crystal	space group	experiment	theory	T_c (isotropic Migdal–Eliashberg) [K]
YMgTl2	Fm-3m	-	isotropic Eliashberg theory in PBEsol	2.7
Ac3Ir	P-3m1	-	isotropic Eliashberg theory in PBEsol	0.9
ZrTiTlC	P-3m1	-	isotropic Eliashberg theory in PBEsol	0.0
BaRhIrAs2	I-4m2	-	isotropic Eliashberg theory in PBEsol	1.2
CaLa5In2	I4/mmm	-	isotropic Eliashberg theory in PBEsol	6.0
CuTeSe	Pmn21	CuTeSe (phase not stated): superconducting temperature = 2 K	isotropic Eliashberg theory in PBEsol	1.6
Ti2NH2	P-3m1	-	isotropic Eliashberg theory in PBEsol	0.6
Zn8Al	R-3m	-	isotropic Eliashberg theory in r2SCAN	0.7
PdAu2	I4/mmm	-	isotropic Eliashberg theory in PBEsol	0.0
NaPdH3	Pm-3m	-	isotropic Eliashberg theory in PBEsol	0.0
Hf3Tc3GaGe2	P-62m	-	isotropic Eliashberg theory in r2SCAN	1.6
RaAu	Fm-3m	-	isotropic Eliashberg theory in PBEsol	0.0
Y5GaAl2Si7	P-6m2	-	isotropic Eliashberg theory in PBEsol	3.0
WP2	Cmc21	-	isotropic Eliashberg theory in PBEsol	0.0
SrRh6As4	P-6m2	-	isotropic Eliashberg theory in PBEsol	0.3
ZrNbB2	Amm2	-	isotropic Eliashberg theory in PBEsol	0.0
RhCd2	P4/mmm	-	isotropic Eliashberg theory in PBEsol	0.0
CoCuBe2	P4/mmm	-	isotropic Eliashberg theory in PBEsol	0.0
Sr3Al2Ge2	Immm	-	isotropic Eliashberg theory in PBEsol	0.0
NbC	R-3m	NbC (NaCl type, Fm-3m): superconducting temperature = 10.1 K	isotropic Eliashberg theory in PBEsol	20.3
LiPbSn2	P4/mmm	-	isotropic Eliashberg theory in PBEsol	3.1
RaAg2Tl	Pmma	-	isotropic Eliashberg theory in PBEsol	0.5
ordered Ta0.5Nb0.5	Pm-3m	-	isotropic Eliashberg theory in PBEsol	10.7
LaGe5	Immm	superconducting temperature = 7 K (by magnetic susceptibility and resistivity, on a powder)	isotropic Eliashberg theory in PBEsol	5.6